Simulation summary

a (100)-oriented orthorhombic Fe$_3$NiP$_2$ surface (space group Pmn2$_1$) (d$_{slab}$ = 7.0 Å) was studied in PBEsol, where its density of electronic states g(E) within roughly 0.2 eV on either side of the Fermi level equals 0.855 states/eV per atom, its spin polarization near the Fermi level equals -36.27 % and its largest local spin magnetic moment μ$_{spin}$ equals 2.341 Bohr magnetons. Within r²SCANh, tetragonal ordered Ba$_{0.5}$Sr$_{0.5}$Ti$_{0.5}$Hf$_{0.5}$O$_3$ (space group I-4) is found to have a computed band gap E$_g$ of 3.87 eV. a (11-20)-oriented NiAs-type chromium monotelluride surface (space group P6$_3$/mmc) (d$_{slab}$ = 4.0 Å) was studied in PBEsol (remark: doubtful), where its net magnetization equals 1.98 Bohr magnetons per atom. Within PBE, trigonal magnesium germanium nitride (space group P3m1) is found to have an atomic volume of 12.6 Å^3/atom. Within HSE06@PBE, a 2D sheet of Bi$_2$Sb$_4$Se$_6$Te$_3$ is found to have a computed largest E$_g$ near the Fermi energy of 1.268 eV and a computed HOMO-LUMO gap of 1.268 eV. a (001)-oriented orthorhombic MoCr$_2$Si$_6$ surface (space group C222) (d$_{slab}$ = 6.4 Å) was studied in PBE+rVV10L (remark: doubtful: it includes the strain energy of another functional's geometry), where its γ$_{surf}$ equals 2.25 J m-2. rhombohedral Pt$_3$Se$_4$S$_2$ (space group R3) was studied in optB88-vdW (remark: doubtful: it relaxed to a cell whose proportions differ from the given one's by over 8%), where its atomic volume equals 21.1 Å^3/atom. Within PBE, tetragonal EuAlGa$_3$ (space group I4mm) is found to have a calculated density of 6.162 g/cc, a mean nearest-neighbour (NN) spacing of 2.716 Å, a unit cell dimension a of 4.432 Å, a lattice constant c of 10.65 Å, an average distance from Ga to its 4 nearest neighbors of 2.620 Å and an average distance from Al to its 4 nearest neighbors of 2.586 Å. Within MACE-MPA-0 (machine-learned potential), a substitutional In impurity at the Cu site (8-fold site) in orthorhombic ordered CuSe$_{0.5}$Te$_{0.5}$ (space group Pmm2) (site fraction 1/16) (remark: doubtful: it includes the strain energy of another functional's geometry) is found to have a substitution energy E$_{sub}$ of -0.52 eV. Sn substituting for Ge in GeSi3 (space group P-3m1) (1 in 8) was studied in HSE06, where its computed largest E$_g$ near the Fermi energy equals 0.849 eV and its computed HOMO-LUMO gap equals 0.849 eV. Ge3SSeTe (space group Cm) was studied in LDA, where its m$_e$* equals 0.22 m0. Within PBEsol, monoclinic GaAlS$_3$ (space group Cm) is found to have an E$_{form}$ of -0.84 eV/atom. The (11-20) surface of Na6SbBi (space group P-6m2) (13.4 Å film) was studied in PBEsol, where its VBM depth below vacuum equals 3.54 eV. Within PET-OMat-S+D3(BJ) (machine-learned potential), trigonal MoSeTe (space group P-3m1) is found to have an atomic volume of 22.0 Å^3/atom. Within PBEsol, a substitutional Co impurity at the Al site in orthorhombic MgInAlO$_4$ (space group Imma) (site fraction 1/4) (remark: doubtful) is found to have a substitution energy E$_{sub}$ of 5.20 eV. In experiments on HfO2 (monoclinic, P21/c), the smallest direct gap is 5.61 eV (powder, 300 K, diffuse reflectance). Within PBEsol, HfO2 (space group Pca21) is found to have a computed minimum vertical band gap of 4.669 eV.